PET-OMat-S (machine-learned potential) predicts that a neutral vacancy on the Si sublattice (V_Si) (site 4 of 7) in Si7C3Ge4 [R3m] (supercell size: 42 atoms, reference: pure elements) has a formation energy E_f of 1.1 eV.
r2SCAN+D3(BJ) predicts that Pb3SnGe2P6 [P31m] (remark: doubtful: the cell and its end members may not have kept one structure) has an E_mix (ref. PbSnP2 and PbGeP2, both P3m1) of -4.511 meV atom⁻¹.
PBEsol gives a neutral Ti vacancy (next to 6 N) in Ti2VCN2 [P3m1] (24-atom cell, from the pure elements) a formation energy E_f of 3.9 eV.
MACE-MPA-0 (machine-learned potential) gives a neutral vacancy on the O sublattice (V_O) (site 1 of 4) in ordered Ge0.5Si0.5O2 [P21] (supercell size: 24 atoms, reference: pure elements) a formation energy E_f of 5.7 eV.
PBE+D3(BJ) gives 1T'-molybdenum ditelluride an a of 6.333 angstrom, a b-axis length of 3.460 angstrom, a c of 13.20 angstrom, a density of 8.085 g/cm³, a ⟨d_NN⟩ of 2.722 angstrom and a cell angle beta (conventional cell) of 94.20 degrees. Measurements on it find a = 6.339, b = 3.466, c = 13.844 Å (1T' monoclinic, X-ray diffraction, on the paper's own axes) and a density of 7.67 g/cm³ (β, monoclinic).
revPBE gives a (0001) film of GaP (about 13 Å thick, with In for the outermost Ga) a work function of 4.7 eV.
PBE+D3(BJ) gives W on the Mo site (W_Mo) in TaMoS4 [P-6m2] (substitution level 1/4) an a of 3.228 angstrom, a c of 12.02 angstrom, an average of the 6 shortest interatomic distances from the doping site of 2.415 angstrom and a relative variation of the volume per atom of 0.091 %.
PBEsol gives CaH12O6I2 [P321] an a of 8.363 angstrom and a c of 4.047 angstrom. In the lab, it shows a = 8.4, c = 4.26 Å (J1_3 type).
PBE gives the (10-10) face of gallium nitride (slab thickness = 5.6 Å) an E_vac − E_VBM of 5.7 eV. As measured, GaN (P63mc) has an ionisation energy of 7.5 eV (p-type; sum of electron affinity and band gap).
GFN1-xTB (tight binding) predicts that the neutral vacancy (V_Ru) in fcc ruthenium (supercell size: 27 atoms, reference: pure elements) has a formation energy E_f of 0.7 eV.
PBE+D3(BJ) gives a neutral vacancy on the S sublattice (v_S) (next to 3 Mo) in MoVS4 [P-6m2] (24-atom host supercell) a density of states within about 0.4 eV of the Fermi energy of 0.360 states/eV per atom, a spin polarisation in the vicinity of the Fermi level of -18.56 %, a total spin magnetic moment of the cell of 3.056 Bohr magnetons and a largest local spin magnetic moment μ_spin of 0.626 Bohr magnetons.
r2SCAN0 predicts that Ga2Al3As3Sb2 [P1] has a calculated largest energy gap near the Fermi level of 2.037 eV and a calculated highest occupied to lowest unoccupied eigenvalue gap of 2.037 eV.
PET-OMat-S (machine-learned potential) gives ordered In0.75Ga0.25N [Pm] a volume of 15 Å³/atom.
PET-OMat-S+D3(BJ) (machine-learned potential) gives a neutral vacancy on the Ti sublattice (V_Ti) (site 1 of 3) in ordered Hf0.25Ti0.75O2 [P2] (supercell size: 24 atoms, reference: pure elements) a formation energy E_f of 15.3 eV.
vdW-DF-cx gives neutral interstitial O (O_i) in hafnium germanate [Cmmm] (24-atom host supercell) a calculated largest energy gap near the Fermi level of 2.006 eV and a calculated highest occupied to lowest unoccupied eigenvalue gap of 2.006 eV.
PBEsol gives Ga on the Al site (Ga_Al) (next to 6 Al and 6 Hf) in ZrHf3Al2N2 [P3m1] (dopant: Ga, 12.5%) a density of states within about 0.4 eV of the Fermi energy of 0.341 states/eV per atom.
PBE predicts that ordered Sc0.5In0.5N [P3m1] has a G_VRH of 48.21 GPa, a Young's modulus (Voigt–Reuss–Hill average) of 128.7 GPa, an elastic stiffness constant C11 of 212.2 GPa, an elastic stiffness constant C12 of 110.2 GPa and an elastic stiffness constant C13 of 94.12 GPa.
WC gives a (11-20) film of AuAg (about 9 Å thick ({110} on the underlying cubic axes), with Li for the outermost Ag) a density of states within about 0.2 eV of the Fermi energy of 0.327 states/eV per atom.
PBE gives the (010) surface of PdNiSi2 [P21/m] (6.8 Å film) a specific surface energy of 1.5 J/m^2.
PBE+D3 predicts that a neutral vacancy on the As sublattice (V_As) (site 2 of 6) in InAl5As6 [P1] (supercell size: 24 atoms, reference: pure elements) (remark: doubtful: it includes the strain energy of another functional's geometry) has a formation energy E_f of 2.5 eV.
PBE gives YInSc3AlN6 [Cm] (remark: doubtful: it includes the strain energy of another functional's geometry) an E_f of -1.3 eV atom⁻¹.
LDA predicts that ordered AlSe0.25S0.75 [P3m1] has a calculated largest energy gap near the Fermi level of 1.187 eV and a calculated highest occupied to lowest unoccupied eigenvalue gap of 1.187 eV.
PBEsol gives a (100) film of HfO2 (about 7 Å thick, with Se for the outermost O) a ⟨d_NN⟩ of 2.168 angstrom, an out-of-plane distance between the outermost atoms of 7.788 angstrom and a shortest interatomic distance between a substituted site and the remainder of the film of 2.647 angstrom.
MS2 gives ordered Sn0.625Si0.375 [P-43m] (remark: doubtful: it includes the strain energy of another functional's geometry) a mixing energy relative to Si and Sn in the Fd-3m structure of 175.8 meV atom⁻¹.